DFT results

compound, symmetry, case, method, remark, result, experimental value
MoP, F-43m, -, DFT-PBEsol, -, heat of formation 0.28 eV per atom, -
CuSiN2, No. 187, -, optB86b-vdW, -, volume per atom 10.8 Å^3/atom, -
tetragonal TiPbO3, No. 99, (001) in-plane biaxial strain of -2%, PET-OMat-S (machine-learned potential), -, energy relative to the unstrained structure 6.048 meV per atom; mean biaxial stress (tension positive) -3.523 GPa, -
ordered W0.5Mo0.5Si2, No. 12, (001) in-plane biaxial strain of +0.75%, DFT (LDA), -, density of states within about 0.2 eV of the Fermi energy 0.098 states/eV per atom, -
CoNi4Si10, C2/m, +1% biaxial strain in the (001) plane, DFT-PBEsol, -, density of states within about 0.4 eV of the Fermi energy 0.224 states/eV per atom; energy relative to the unstrained structure 1.661 meV per atom; mean biaxial stress (tension positive) 2.295 GPa, -
Mg4N, No. 221, -, SevenNet-l3i5 (machine-learned potential), -, heat of formation -0.13 eV per atom, -
Co4SiO7, No. 173, -, PBE+U, -, heat of formation -1.73 eV per atom, -
cubic Co3O4, -, -, DFT-PBEsol, not the ground state, volume per atom 9.1 Å^3/atom, "volume = 9.43 Å³/atom (301 K, diffraction)"
epsilon-Fe, -, -, DFT (LDA), -, volume per atom 9.6 Å^3/atom, Fe (Im-3m): volume = 11.84 Å³/atom (diffraction)
cubic ZrO2, No. 225, -, DFT (r2SCAN), -, volume per atom 11.0 Å^3/atom, volume = 10.99 Å³/atom (diffraction)
Ir3PtGeSi3, No. 6, -, DFT-PBE, -, heat of formation -0.62 eV per atom, -
AlCu2Ni, No. 216, pressure: 6 GPa, PET-MAD-S 1.6 (machine-learned potential), without LO-TO splitting, maximum zone-center phonon frequency (no LO-TO splitting) 339 cm-1, -